According to hybrid DFT (HSE06), orthorhombic Sr2HgP2 [Ibam, orthorhombic] has a theoretical minimum direct energy gap of 1.124 eV. According to PET-OMAD-S (machine-learned potential), rocksalt zinc telluride [Fm-3m, cubic] has a GH of 21.83 GPa, a Hill Young's modulus EH of 58.10 GPa, a C11 of 116.6 GPa, a C12 of 27.48 GPa, a C44 of 12.94 GPa and a ν_VRH of 0.331. Measurements on ZnTe (F-43m) find a shear modulus of 23 GPa (polycrystal, 298 K), a Young's modulus of 61.1 GPa and a Poisson's ratio of 0.3 (isotropic average of measured elastic constants). At the SevenNet-l3i5 (machine-learned potential) level, tetragonal lutetium(III) oxide [P-4m2, tetragonal] shows a GH of 43.44 GPa, a Hill Young's modulus EH of 117.0 GPa, a C11 of 211.4 GPa, a C12 of 127.8 GPa, a C13 of 60.18 GPa and a C33 of 230.4 GPa. Measurements on Lu2O3 (Ia-3) find a Young's modulus of 178 GPa (ceramic). Measurements on Lu2O3 (Mn2O3 type, Ia-3) find a shear modulus of 69.31 GPa (polycrystal, 293 K, 96% dense, resonance). At the PET-OMat-S (machine-learned potential) level, ScInN2 [P4/mmm] shows a GH of 111.2 GPa, a Hill Young's modulus EH of 275.9 GPa, a C11 of 356.8 GPa, a C12 of 66.43 GPa, a C13 of 119.5 GPa and a C33 of 271.6 GPa.